Computed values

According to DFT (PBEsol), Mg2SiO4 (space group Fd-3m) has a lattice constant a of 8.077 angstrom, a crystal density of 3.547 g cm⁻³, a mean distance to the closest neighbouring atom of 1.785 angstrom, a shortest O–X distance (X in the first shell) of 1.673 angstrom and a first-shell O bond distance (max.) of 1.673 angstrom. Experiment gives it a = 8.08 Å (spinel) and a density of 3.563 g/cm³ (ringwoodite, anhydrous).
According to DFT (PBE), fluorite CdF2 (space group Fm-3m) (-3% uniaxial strain along [001], other dimensions held) has an E_strain of 7.993 meV per atom and a uniaxial stress σ (positive in tension) of -5.325 GPa.
At the PET-OMAD-S (machine-learned potential) level, bcc Mo (external pressure of 7.5 GPa) shows a G_VRH of 100.1 GPa, an E_Hill of 269.2 GPa, a C11 of 464.0 GPa, a C12 of 200.4 GPa, a C44 of 83.22 GPa and a ν (Hill average) of 0.344. Experimentally, Mo (Im-3m) at ambient pressure has a Young's modulus of 343 GPa (298 K, wire), a C11 of 441 GPa (single crystal, 293 K), a C12 of 179 GPa (single crystal) and a Poisson's ratio of 0.307. Experimentally, Mo (bcc, Im-3m) at ambient pressure has a shear modulus of 122 GPa and a C44 of 109 GPa (single crystal, 300 K).
According to hybrid DFT (HSE06), 3C-SiC (space group F4̄3m, #216) (+1% uniaxial deformation along [110]) has a calculated band gap of 2.16 eV. As measured, unstrained SiC (F-43m) has a band gap of 2.3 eV.